Computed values

According to DFT-r2SCAN, PrZrGe [I4/mmm] (remark: 4f moments left out) has a maximum on-site magnetic moment of 0.55 μB, a saturation magnetisation μ_0M_s of 0.24 T, an absolute value of the spin polarization at EF of 15 % and an E(lowest non-FM order) − E(FM) of 17 meV per magnetic atom.

According to DFT-r2SCAN, AsNbRu [Ima2] has a maximum on-site magnetic moment of 0.08 μB, a saturation magnetisation μ_0M_s of 0.02 T, an absolute value of the spin polarization at EF of 14 % and an E(lowest non-FM order) − E(FM) of 0.0 meV per magnetic atom.

According to DFT-r2SCAN, Cu4HLaY [P-6m2] has a maximum on-site magnetic moment of 0.06 μB, a saturation magnetisation μ_0M_s of 0.03 T and an absolute value of the spin polarization at EF of 9 %.

At the DFT-r2SCAN level, GdAlSi [P-6m2] shows a maximum on-site magnetic moment of 7.12 μB, a saturation magnetisation μ_0M_s of 0.00 T, an absolute value of the spin polarization at EF of 0.0 % and an E(lowest non-FM order) − E(FM) of -22 meV per magnetic atom.

At the r2SCAN+rVV10 level, EuLi2Te2 [P-3m1] (remark: the magnetic order is undecided) shows a maximum on-site magnetic moment of 6.92 μB, a saturation magnetisation μ_0M_s of 0.59 T and an E(lowest non-FM order) − E(FM) of 0.0 meV per magnetic atom.

According to DFT-r2SCAN, Al3Ga3ThU [P-6m2] has a maximum on-site magnetic moment of 2.48 μB, a saturation magnetisation μ_0M_s of 0.00 T and an absolute value of the spin polarization at EF of 0.0 %.

At the DFT-r2SCAN level, CeNi2B2C [I4/mmm] shows a maximum on-site magnetic moment of 0.49 μB, a saturation magnetisation μ_0M_s of 0.09 T, an absolute value of the spin polarization at EF of 20 % and an E(lowest non-FM order) − E(FM) of 11 meV per magnetic atom.

At the DFT-r2SCAN level, Li2Ni2O3 [R-3m] shows a maximum on-site magnetic moment of 1.61 μB, a saturation magnetisation μ_0M_s of 0.00 T and an E(lowest non-FM order) − E(FM) of -79 meV per magnetic atom.

At the DFT-r2SCAN level, BaNNb2O3 [Pmm2] shows a maximum on-site magnetic moment of 0.13 μB, a saturation magnetisation μ_0M_s of 0.00 T, an absolute value of the spin polarization at EF of 34 % and an E(lowest non-FM order) − E(FM) of 13 meV per magnetic atom.

At the DFT-r2SCAN level, FeMnP2 [Pmn21] (remark: the magnetic order is undecided) shows a maximum on-site magnetic moment of 2.34 μB, a saturation magnetisation μ_0M_s of 0.25 T, an absolute value of the spin polarization at EF of 88 % and an E(lowest non-FM order) − E(FM) of -39 meV per magnetic atom.

According to r2SCAN+rVV10, As4CsLaRh4 [P4/mmm] has a maximum on-site magnetic moment of 0.09 μB, a saturation magnetisation μ_0M_s of 0.02 T, an absolute value of the spin polarization at EF of 31 % and an E(lowest non-FM order) − E(FM) of 5 meV per magnetic atom.

At the DFT-r2SCAN level, PrSmThAl4 [Imm2] (remark: 4f moments left out) shows a maximum on-site magnetic moment of 0.17 μB, a saturation magnetisation μ_0M_s of 0.06 T, an absolute value of the spin polarization at EF of 35 % and an E(lowest non-FM order) − E(FM) of 7 meV per magnetic atom.

At the DFT-r2SCAN level, CoNi2Sc3Y3 [P-62m] (remark: the magnetic order is undecided) shows a maximum on-site magnetic moment of 0.76 μB, a saturation magnetisation μ_0M_s of 0.04 T, an absolute value of the spin polarization at EF of 9 % and an E(lowest non-FM order) − E(FM) of 3 meV per magnetic atom.

When GeMnRh2 (Fm-3m) is measured, the net moment is 1.16 μB/atom. At the DFT-r2SCAN level, Heusler GeMnRh2 shows a maximum on-site magnetic moment of 3.87 μB, a saturation magnetisation μ_0M_s of 1.06 T, an absolute value of the spin polarization at EF of 83 % and an E(lowest non-FM order) − E(FM) of 150 meV per magnetic atom.

According to DFT-r2SCAN, Fe13Ga7Ge3Mn5 [Pmm2] has a maximum on-site magnetic moment of 3.35 μB, an absolute value of the spin polarization at EF of 14 % and an E(lowest non-FM order) − E(FM) of 6 meV per magnetic atom.

At the DFT-r2SCAN level, Ni2RhZn2 [Cmmm] (remark: the magnetic order is undecided) shows a maximum on-site magnetic moment of 0.74 μB, a saturation magnetisation μ_0M_s of 0.16 T, an absolute value of the spin polarization at EF of 56 % and an E(lowest non-FM order) − E(FM) of 7 meV per magnetic atom.

According to DFT-r2SCAN, Cu3Ni2Zn [P4mm] (remark: the magnetic order is undecided) has a maximum on-site magnetic moment of 0.54 μB, a saturation magnetisation μ_0M_s of 0.00 T, an absolute value of the spin polarization at EF of 0.0 % and an E(lowest non-FM order) − E(FM) of -2 meV per magnetic atom.

According to rev-vdW-DF2, Ba2IrI2 [R-3m] (remark: the magnetic order is undecided) has a maximum on-site magnetic moment of 0.99 μB, a saturation magnetisation μ_0M_s of 0.06 T, an absolute value of the spin polarization at EF of 100 % and an E(lowest non-FM order) − E(FM) of 0.0 meV per magnetic atom.

At the DFT-r2SCAN level, Si4VW [F222] (remark: the magnetic order is undecided) shows a maximum on-site magnetic moment of 0.62 μB, a saturation magnetisation μ_0M_s of 0.12 T, an absolute value of the spin polarization at EF of 18 % and an E(lowest non-FM order) − E(FM) of 3 meV per magnetic atom.

Experimentally, CaFeO3 (Pnma) has an ordered moment of 3.5 μB (for Fe, the larger of two Fe moments, in a spiral model, at 15 K, by neutron diffraction, on a powder). According to r2SCAN+U, CaFeO3 [Pnma] has a maximum on-site magnetic moment of 3.65 μB, a saturation magnetisation μ_0M_s of 0.87 T, an absolute value of the spin polarization at EF of 100 % and an E(lowest non-FM order) − E(FM) of 15 meV per magnetic atom.

At the DFT-PBE level, AgGd3Pd2Sc3 [P-62m] shows a maximum on-site magnetic moment of 7.04 μB, a saturation magnetisation μ_0M_s of 1.22 T, an absolute value of the spin polarization at EF of 27 % and an E(lowest non-FM order) − E(FM) of 2 meV per magnetic atom.

At the BEEF-vdW level, Gd3IO4 [I-4m2] (remark: the magnetic order is undecided) shows a maximum on-site magnetic moment of 6.79 μB, a saturation magnetisation μ_0M_s of 0.49 T and an E(lowest non-FM order) − E(FM) of -5 meV per magnetic atom.

Experiment gives Co2SnZr (Fm-3m) a saturation moment per atom of 0.4525 μB. At the DFT-PBE level, L21 Co2SnZr shows a maximum on-site magnetic moment of 1.10 μB, a saturation magnetisation μ_0M_s of 0.37 T, an absolute value of the spin polarization at EF of 100 % and an E(lowest non-FM order) − E(FM) of 81 meV per magnetic atom.

At the r2SCAN+rVV10 level, Ba2Ge2H [Pmmn] shows a maximum on-site magnetic moment of 0.04 μB, a saturation magnetisation μ_0M_s of 0.03 T and an absolute value of the spin polarization at EF of 15 %.

According to rev-vdW-DF2, AgI16Pb7 [C2/m] (remark: the magnetic order is undecided) has a maximum on-site magnetic moment of 0.18 μB, a saturation magnetisation μ_0M_s of 0.01 T and an E(lowest non-FM order) − E(FM) of -2 meV per magnetic atom.

At the DFT-r2SCAN level, Ga3Ti5 [P63/mcm] shows a maximum on-site magnetic moment of 0.47 μB, a saturation magnetisation μ_0M_s of 0.16 T, an absolute value of the spin polarization at EF of 44 % and an E(lowest non-FM order) − E(FM) of 8 meV per magnetic atom.

According to DFT-r2SCAN, AgSn2Y5 [Cmcm] has a maximum on-site magnetic moment of 0.06 μB, a saturation magnetisation μ_0M_s of 0.02 T, an absolute value of the spin polarization at EF of 2 % and an E(lowest non-FM order) − E(FM) of 5 meV per magnetic atom.

At the DFT-r2SCAN level, As2Co2Pr [I4/mmm] (remark: 4f moments left out; the magnetic order is undecided) shows a maximum on-site magnetic moment of 0.99 μB, a saturation magnetisation μ_0M_s of 0.26 T, an absolute value of the spin polarization at EF of 6 % and an E(lowest non-FM order) − E(FM) of 4 meV per magnetic atom.

According to vdW-DF-cx, Cs2WBr6 (cesium hexabromotungstate(IV)) [Fm-3m] has a maximum on-site magnetic moment of 1.26 μB, a saturation magnetisation μ_0M_s of 0.08 T and an E(lowest non-FM order) − E(FM) of 33 meV per magnetic atom.

According to DFT-r2SCAN, SbTi2 [I4/mmm] has a maximum on-site magnetic moment of 0.58 μB, a saturation magnetisation μ_0M_s of 0.00 T, an absolute value of the spin polarization at EF of 0.0 % and an E(lowest non-FM order) − E(FM) of -14 meV per magnetic atom.

At the DFT-r2SCAN level, CaCoSi [P4/nmm] shows a maximum on-site magnetic moment of 0.88 μB, a saturation magnetisation μ_0M_s of 0.00 T, an absolute value of the spin polarization at EF of 0.0 % and an E(lowest non-FM order) − E(FM) of -24 meV per magnetic atom.

According to DFT-PBE, Mn2B (dimanganese boride) [I4/mcm] has a maximum on-site magnetic moment of 0.82 μB, a saturation magnetisation μ_0M_s of 0.00 T, an absolute value of the spin polarization at EF of 0.0 % and an E(lowest non-FM order) − E(FM) of -10 meV per magnetic atom.